PBE+D3(BJ) run on In2SeS (P-6m2, hexagonal) finished: a-axis length = 3.949 Å, cell parameter along the c axis = 16.29 Å
PBE run on In2AlGa5 (Fmmm, orthorhombic), substitutional Hg on the Ga site (HgGa) (12-fold site), 5% Hg doping finished: a-axis length = 6.173 Å, unit-cell parameter b = 8.047 Å, cell parameter along the c axis = 13.53 Å, mean dopant-site bond length (CN = 12) = 3.100 Å, relative variation of the volume per atom = 1.233 %
PBEsol run on Sn3Ge3N8 (P-6, hexagonal), substitutional S on the N site (SN) (next to 3 Sn), substituted fraction x = 1/16 finished: a-axis length = 8.597 Å, cell parameter along the c axis = 3.278 Å, mean dopant-site bond length (CN = 3) = 2.461 Å, relative variation of the volume per atom = 5.158 %
LDA run on zinc-blende GaN (F-43m) finished: a-axis length = 4.461 Å, D_calc = 6.266 g/cc, ⟨dNN⟩ = 1.932 Å, closest atom–atom distance = 1.932 Å [observed: a = 4.5 Å (cubic), density 6.095 g/cm³ (zincblende)]
PBE run on PdTeSe (P2_1/c, monoclinic) finished: a-axis length = 6.708 Å, unit-cell parameter b = 6.362 Å, cell parameter along the c axis = 6.493 Å, D_calc = 7.504 g/cc, ⟨dNN⟩ = 2.594 Å, β angle of the conventional unit cell = 90.81 deg
PBE run on CsY2CAs (P4mm, tetragonal), with +1% equibiaxial strain parallel to (001) in the ordered crystal's frame finished: a-axis length = 4.844 Å, cell parameter along the c axis = 7.606 Å
PBEsol run on CuO (P4_2/mmc, tetragonal) finished: a-axis length = 2.893 Å, cell parameter along the c axis = 5.100 Å, D_calc = 6.189 g/cc, ⟨dNN⟩ = 1.928 Å, closest atom–atom distance = 1.928 Å [observed: CuO (tenorite, C2/c): density 6450 kg/m³]
PBE run on La2Y2Lu2O9 (P3m1, trigonal), substitutional F on the O site (FO) (next to 3 La and 1 Lu), substituted fraction x = 1/27 finished: a-axis length = 3.740 Å, cell parameter along the c axis = 18.03 Å, mean dopant-site bond length (CN = 4) = 2.388 Å, relative variation of the volume per atom = 0.659 %
r²SCAN run on InGaSb2 (P3m1, trigonal), substitutional Zn on the In site (ZnIn), substituted fraction x = 1/9 finished: a-axis length = 4.445 Å, cell parameter along the c axis = 7.358 Å, mean dopant-site bond length (CN = 4) = 2.625 Å, relative variation of the volume per atom = -1.845 %
rev-vdW-DF2 run on Pb2ZnO3 (P4mm, tetragonal), substitutional Tl on the Pb site (TlPb) (site 1 of 4), 12.5% Tl doping finished: a-axis length = 4.009 Å, cell parameter along the c axis = 12.97 Å, mean dopant-site bond length (CN = 4) = 2.517 Å, relative variation of the volume per atom = -3.167 %
r²SCAN run on zinc-blende SiGe finished: a-axis length = 5.545 Å, D_calc = 3.923 g/cc, ⟨dNN⟩ = 2.401 Å, average distance from Si to its 4 nearest neighbors = 2.401 Å
PBEsol run on TiGeO4 (Cmmm, orthorhombic) finished: a-axis length = 6.404 Å, unit-cell parameter b = 6.429 Å, cell parameter along the c axis = 2.894 Å, D_calc = 5.143 g/cc, ⟨dNN⟩ = 1.912 Å, average distance from Ti to its 6 nearest neighbors = 1.948 Å
PBE run on C54 TiSi2 (Fddd) finished: a-axis length = 4.802 Å, unit-cell parameter b = 8.262 Å, cell parameter along the c axis = 8.567 Å, D_calc = 4.066 g/cc, ⟨dNN⟩ = 2.542 Å, closest atom–atom distance = 2.534 Å [observed: a = 4.8, b = 8.268, c = 8.552 Å (diffraction, on the paper's own axes), density 4.07 g/cm³]
PBEsol run on InGa2N3 (P3m1, trigonal), substitutional Mn on the Ga site (MnGa) (site 3 of 4), substituted fraction x = 1/12 finished: a-axis length = 3.306 Å, cell parameter along the c axis = 16.12 Å, mean dopant-site bond length (CN = 4) = 1.985 Å, relative variation of the volume per atom = 0.164 %
r²SCAN run on NaSbSe2 (R-3m) finished: a-axis length = 4.122 Å, cell parameter along the c axis = 21.08 Å
PBEsol run on HfZr4N5 (I4/m, tetragonal) finished: a-axis length = 7.183 Å, cell parameter along the c axis = 4.536 Å, D_calc = 8.703 g/cc, ⟨dNN⟩ = 2.253 Å, closest atom–atom distance = 2.238 Å
PBEsol run on Nb2GaC MAX phase finished: a-axis length = 3.120 Å, cell parameter along the c axis = 13.45 Å [observed: a = 3.131 Å (Cr2AlC type)]
PBE run on PtCu3Sn4 (P2/m, monoclinic) finished: a-axis length = 5.219 Å, unit-cell parameter b = 4.218 Å, cell parameter along the c axis = 7.191 Å, β angle of the conventional unit cell = 90.12 deg
PBEsol run on BaSrTe2O6 (Pm) (remark: doubtful) finished: a-axis length = 4.385 Å
r²SCAN run on YScSi2O7 (C2, monoclinic), substitutional Ga on the Si site (GaSi), substituted fraction x = 1/6 finished: a-axis length = 6.690 Å, unit-cell parameter b = 8.786 Å, cell parameter along the c axis = 4.746 Å, mean dopant-site bond length (CN = 4) = 1.821 Å, relative variation of the volume per atom = 2.169 %
PBEsol run on NiTi2 (Fm-3m, cubic) finished: a-axis length = 5.765 Å, D_calc = 5.354 g/cc, ⟨dNN⟩ = 2.496 Å, closest atom–atom distance = 2.496 Å
PBEsol run on HfZrN2 (P-6m2, hexagonal) finished: a-axis length = 3.142 Å, cell parameter along the c axis = 5.413 Å
PBE+D3(BJ) run on Se (C2, monoclinic) finished: a-axis length = 7.029 Å, unit-cell parameter b = 4.064 Å, cell parameter along the c axis = 5.133 Å, D_calc = 5.365 g/cc, ⟨dNN⟩ = 2.444 Å, average distance from Se to its 2 nearest neighbors = 2.444 Å [observed: Se (grey, P3121): density 4.8 g/cm³ (298 K)]
r²SCAN run on InGaO3 (R3c, rhombohedral) finished: a-axis length = 5.265 Å, cell parameter along the c axis = 13.82 Å
rVV10 run on Sb4Se3Te3 (P-1, triclinic), substitutional Si on the Sb site (SiSb) (site 1 of 2), substituted fraction x = 1/12 finished: a-axis length = 4.226 Å, unit-cell parameter b = 7.306 Å, cell parameter along the c axis = 10.29 Å, mean dopant-site bond length (CN = 6) = 2.938 Å, relative variation of the volume per atom = -1.293 %
PBEsol run on MgCdZn2O4 (P3m1, trigonal) finished: a-axis length = 3.311 Å, cell parameter along the c axis = 10.81 Å
r2SCAN+D3(BJ) run on Zr3S2Se4 (P-3m1, trigonal), substitutional N on the S site (NS), substituted fraction x = 1/8 finished: a-axis length = 3.729 Å, cell parameter along the c axis = 18.02 Å, mean dopant-site bond length (CN = 3) = 2.079 Å, relative variation of the volume per atom = -2.018 %
PBEsol run on NbSiC2 (P3m1, trigonal), substitutional vanadium on the Nb site (site 2 of 3), substituted fraction x = 1/9 finished: a-axis length = 3.193 Å, cell parameter along the c axis = 16.28 Å, mean dopant-site bond length (CN = 4) = 1.935 Å, relative variation of the volume per atom = -1.317 %
r²SCAN run on MoRu2Al (Fm-3m, cubic), substitutional Ga on the Al site (GaAl), substituted fraction x = 1/8 finished: a-axis length = 6.085 Å, mean dopant-site bond length (CN = 8) = 2.640 Å, relative variation of the volume per atom = 0.082 %
PBE run on Mg4STe3 (P3m1, trigonal), substitutional Sb on the Te site (SbTe) (site 3 of 3), substituted fraction x = 1/12 finished: a-axis length = 4.444 Å, cell parameter along the c axis = 14.68 Å, mean dopant-site bond length (CN = 4) = 2.808 Å, relative variation of the volume per atom = 0.028 %
PBEsol run on Sc2InN3 (P-3m1), S substituting for N (next to 6 Sc), 1 in 12 finished: a-axis length = 3.258 Å, cell parameter along the c axis = 7.891 Å, mean dopant-site bond length (CN = 6) = 2.418 Å, relative variation of the volume per atom = 4.131 %
PBE run on MoGe2 (Pnma, orthorhombic) finished: a-axis length = 6.397 Å, unit-cell parameter b = 3.475 Å, cell parameter along the c axis = 8.635 Å, D_calc = 8.346 g/cc, ⟨dNN⟩ = 2.606 Å, closest atom–atom distance = 2.562 Å [observed: a = 6.343, b = 3.451, c = 8.582 Å (diffraction, on the paper's own axes); MoGe2 (β, MoSi2 type, I4/mmm): density 8.91 g/cm³ (calculated from X-ray cell)]